Calculated properties

| Crystal | Space group | Case | Theory | Remark | Result | measured |
|---|---|---|---|---|---|---|
| α-PbO2-type GeO2 | Pbcn | - | DD-r²SCANH | - | calculated largest gap near E_F 5.165 eV; calculated gap between the highest occupied and lowest unoccupied levels 5.165 eV | GeO2 (rutile, P42/mnm): band gap = 4.68 eV (10 K, optical absorption) |
| Ba2 Cd2 Sb3 | C2/m | - | HSE | - | calculated largest gap near E_F 0.477 eV; calculated gap between the highest occupied and lowest unoccupied levels 0.477 eV | - |
| cristobalite-like GeSe2 | I-42d | Mg-for-Ge substitution (Mg_Ge), x_Mg = 25% | QSGW | - | calculated largest gap near E_F 2.253 eV; calculated gap between the highest occupied and lowest unoccupied levels 2.253 eV | undoped GeSe2 (amorphous): optical gap = 2.25 eV |
| stannite Cu2ZnGeS4 | I-42m | Fe substituting for Ge, 1 in 4 | r²SCAN | - | calculated largest gap near E_F 0.211 eV; calculated gap between the highest occupied and lowest unoccupied levels 0.000 eV | undoped Cu2ZnGeS4 (stannite, I-42m): band gap = 2.25 eV (300 K, direct) |
| As5 Ga8 Sb3 | P-4 | neutral Sb-on-As antisite (Sb_As) (site 1 of 4), calculated in a cell of 32 atoms | B3PW91 | - | calculated largest gap near E_F 1.146 eV; calculated gap between the highest occupied and lowest unoccupied levels 1.146 eV | - |
| Cu1 S3 Sr1 Y1 | Cmcm | - | HSEsol | - | calculated largest gap near E_F 2.332 eV; calculated gap between the highest occupied and lowest unoccupied levels 2.332 eV | - |
| Mo4 S3 Se2 Te3 | Pm | neutral O interstitial defect (O_i), calculated in a cell of 24 atoms | HSE | - | calculated largest gap near E_F 1.176 eV; calculated gap between the highest occupied and lowest unoccupied levels 1.176 eV | - |
| Sr2SnO4 | Cmce | - | HSE12 | - | calculated largest gap near E_F 5.100 eV; calculated gap between the highest occupied and lowest unoccupied levels 5.100 eV | optical gap = 4.6 eV (roughly, at an unstated temperature, by optical absorption) |
| As1 Ga6 P5 | P31m | - | r²SCAN+D3(BJ) | - | calculated largest gap near E_F 1.642 eV; calculated gap between the highest occupied and lowest unoccupied levels 1.642 eV | - |
| As1 Cl1 Sr2 | R-3m | neutral As self-interstitial (As_i), calculated in a cell of 28 atoms | HSE | - | calculated largest gap near E_F 1.343 eV; calculated gap between the highest occupied and lowest unoccupied levels 0.533 eV; total magnetization of the cell 1 μB; largest local magnetic moment (spin contribution) 0.206 μB | - |
| Bi1 Ga1 Pd2 Ti2 | I-42d | - | r²SCAN+D3(BJ) | - | calculated largest gap near E_F 0.535 eV; calculated gap between the highest occupied and lowest unoccupied levels 0.535 eV | - |
| Mg2Si | Fm-3m | neutral Si vacancy, 48-atom cell | r²SCAN | doubtful: the moment doesn't fit the electron count, so bands are partly filled on this k-mesh | calculated largest gap near E_F 0.345 eV; calculated gap between the highest occupied and lowest unoccupied levels 0.000 eV | undoped Mg2Si (cubic, Fm-3m): band gap = 0.77 eV |
| pyrite-type PbO2 | - | Mg-for-Pb substitution (Mg_Pb), x_Mg = 12.5% | HISS | - | calculated largest gap near E_F 0.249 eV; calculated gap between the highest occupied and lowest unoccupied levels 0.000 eV; total magnetization of the cell 2 μB; largest local magnetic moment (spin contribution) 0.333 μB | undoped PbO2 (β, P42/mnm): optical gap = 1.7 eV |
| Tl3CoCl5 | I4/mcm | - | r²SCAN+rVV10 | - | calculated largest gap near E_F 1.811 eV; calculated gap between the highest occupied and lowest unoccupied levels 1.811 eV | - |
| Ga3 In1 S1 Se3 | - | neutral S monovacancy (V_S) in a sheet, calculated in a cell of 48 atoms | HISS | - | calculated largest gap near E_F 1.612 eV; calculated gap between the highest occupied and lowest unoccupied levels 1.612 eV | - |
| rock-salt MgSe | Fm-3m | - | mBEEF | - | calculated largest gap near E_F 2.556 eV; calculated gap between the highest occupied and lowest unoccupied levels 2.556 eV | MgSe (zinc blende, F-43m): band gap = 4.05 eV (300 K) |